Computed values

r2SCAN+rVV10 run on Cu3CrS3 (R-3) finished: magnetic moment = 0.4 μB per atom
r2SCAN+rVV10 run on Cs2Rb3SnP3 (P2_1/c) finished: bulk modulus = 19 GPa
r2SCAN+rVV10 run on YPtSe (P4/nmm), (001) slab finished: surface energy = 0.5 J/m²
anisotropic Eliashberg theory in PBEsol run on CaZn9Si2 (I4_1/amd) finished: superconducting temperature by anisotropic Eliashberg theory = 2.9 K
r²SCAN run on MnNi4Be3 (P4/mmm), (102) slab finished: surface energy = 2.6 J/m²
r²SCAN run on Na2Cd3Si3O10 (C2/c) finished: magnetic moment = 0.0 μB per atom
r²SCAN run on Ta4C3S2 (P3m1) finished: volume = 14 Å³ per atom
r²SCAN run on kagome FeSn finished: computed band gap = 0.0 eV; vs experiment: band gap = 0 eV (metallic, no gap)
r²SCAN run on ZnAl2Te4 (I-42m), (103) slab finished: surface energy = 0.4 J/m²
r²SCAN run on Pu2C3-type La2C3, (310) slab finished: surface energy = 0.9 J/m²
r²SCAN run on Cu13Al3 (Amm2) finished: magnetic moment = 0.0 μB per atom
r2SCAN+rVV10, harmonic run on AgAl3Sb2Te2 (P-4m2), element: Ag finished: root-mean-square displacement of Ag along one axis at 298 K by r2SCAN = 0.171 Å